PBE predicts that Ga3Al3As2Sb4 in Cm has an energy of formation of -0.22 eV/atom. LDA predicts that Cs2BiSbO4 in C2 (remark: doubtful: it relaxed to a cell whose proportions differ from the given one's by over 8%) has an energy of formation of -1.66 eV/atom. PBEsol predicts that Ga6P2NAs3 in P31m (remark: doubtful: it includes the strain energy of another functional's geometry) has an energy of formation of -0.28 eV/atom. PET-OMat-S (machine-learned potential) gives Pb3C2Ge in C222_1 an energy of formation of 1.14 eV/atom. SevenNet-0 (machine-learned potential) gives aluminum orthotantalate in C2/m an energy of formation of -2.98 eV/atom. PET-OMat-S (machine-learned potential) gives sodium iron arsenide in P4/nmm an energy of formation of -0.27 eV/atom. LAK gives BiSb3Se2Te4 in R3m (remark: doubtful: it includes the strain energy of another functional's geometry) an energy of formation of -0.07 eV/atom. r²SCAN predicts that Li3AgPCl in R3m (remark: doubtful: it includes the strain energy of another functional's geometry) has an energy of formation of -0.81 eV/atom. PBE gives NaSc3HgAs4 in P-43m an energy of formation of -0.53 eV/atom. r2SCAN+rVV10 predicts that CuAu3Ag2Sn2 in Pn-3m (remark: doubtful: it includes the strain energy of another functional's geometry) has an energy of formation of 0.01 eV/atom. PET-OMat-S (machine-learned potential) predicts that CoNiSi4 in C2/m has an energy of formation of -0.43 eV/atom. PET-OMAD-S (machine-learned potential) gives InAlNSb in P3m1 an energy of formation of -0.01 eV/atom. WC predicts that Sr2CoMnO5 in P4/mmm has an energy of formation of -2.27 eV/atom. PBEsol predicts that GeHfSn2O8 in P-4m2 has an energy of formation of -1.86 eV/atom. Experimentally, ZrAl3 (D023 tetragonal (tI16), I4/mmm) has a formation enthalpy of -206.4 kJ/mol (298 K, solution calorimetry in liquid Al). PET-OMAD-S (machine-learned potential) gives D022 ZrAl3 in I4/mmm an energy of formation of -0.47 eV/atom. RPBE predicts that BaSrSi4 in C222_1 (remark: doubtful: it includes the strain energy of another functional's geometry) has an energy of formation of -0.33 eV/atom. SevenNet-0 (machine-learned potential) predicts that tribarium silicate in I4/mcm has an energy of formation of -2.92 eV/atom. rVV10 gives ScSnGeSbSe2S3 in P3m1 an energy of formation of -0.80 eV/atom. AM05 predicts that Fe2Ni2AuCu in Pm (remark: doubtful: it includes the strain energy of another functional's geometry) has an energy of formation of 0.11 eV/atom. PBEsol predicts that Ti3Nb2N5 in I4/mmm has an energy of formation of -1.66 eV/atom. As measured, SnO (P4/nmm) has a formation enthalpy of -286 kJ/mol (tetragonal). rev-vdW-DF2 gives α-SnO in P4/nmm an energy of formation of -1.45 eV/atom. PBE+D3(BJ) predicts that a 2D form of In6Se5S in Cm (1 monolayer) has an energy of formation of -0.43 eV/atom. PBEsol gives TiSiC2 in P3m1 an energy of formation of -0.14 eV/atom. PBE+D3(BJ) predicts that GaBP2 in P3m1 (remark: doubtful: it includes the strain energy of another functional's geometry) has an energy of formation of -0.12 eV/atom. optB88-vdW gives Ge3SeS5 in C2 (remark: doubtful: it includes the strain energy of another functional's geometry) an energy of formation of -0.36 eV/atom. PBEsol gives YAlN2 in P3m1 an energy of formation of -1.31 eV/atom. r²SCAN predicts that TaTiNb2O8 in Pmmm has an energy of formation of -2.96 eV/atom. optB88-vdW predicts that Sb2SeTe2 in R3m has an energy of formation of -0.18 eV/atom. PBE gives ScTaB4 in Pmmm (remark: doubtful: it includes the strain energy of another functional's geometry) an energy of formation of -0.89 eV/atom. r2SCAN+D3(BJ) predicts that InAlP2 in P-4m2 (remark: doubtful: it includes the strain energy of another functional's geometry) has an energy of formation of -0.52 eV/atom. PET-OMat-S (machine-learned potential) predicts that La2Ni2Pd2Zn3Ge3 in P-3m1 has an energy of formation of -0.52 eV/atom. r2SCAN+rVV10 gives Ga2In2AsSb3 in Cm (remark: doubtful: it includes the strain energy of another functional's geometry) an energy of formation of -0.23 eV/atom.